compound  symmetry  system  functional  remark  magnetization M [Bohr magnetons per atom]  measured
SnRuBa₂O₆  P4/mmm  -  PBE  doubtful  0.2  -
HgMn₃STe₃  P3m1  -  PBE  -  1.8  -
iron palladium  R3̄m  -  PBE  -  1.6  FePd (alloy, Fm-3m): saturation moment per atom 1.685 μB (magnetic induction)
EuCo2Si2  I4/mmm  -3% biaxial strain in the (001) plane  LDA (VWN)  -  1.4  -
LiCr2F7  C2/c  -  r2SCAN  -  0.6  -
L12 FeNi₃  -  -  AM05  -  1.2  saturation moment per atom 1.22 μB (single crystal, 300 K, atomically ordered, volume magnetization)
MoCr₂O₉  Cmmm  fixed W₂MoO₉ cell  PBEsol  -  0.0  -
CrHf₄CN₄  R3m  -  PBEsol  -  0.2  -
Ba3Mn4Bi6Sb2  Pbam  -  PBE  -  0.9  -
MnZn3  P4/mmm  -  revPBE  -  0.0  -
AlCuRuNi  F4̄3m  -  PBE  -  0.2  -
Fe3CoPt3Ni5  Pmm2  +2% biaxial strain in the (001) plane  PW91  -  1.2  -
Ru₂SrBaO₆  Amm2  +1.5% strain applied along the [100] axis  HSE06  doubtful  0.4  -
CoMgO₂  Pmmm  -  LDA  -  0.0  -
Ta4Co7Ge6  Im-3m  -  LDA  -  0.2  -
austenite (iron)  -  -  AM05  not the ground state  0.5  Fe (fcc, Fm-3m): saturation moment per atom 2.5 μB (film, metastable fcc, epitaxial, high-spin, lattice constant 3.65 A)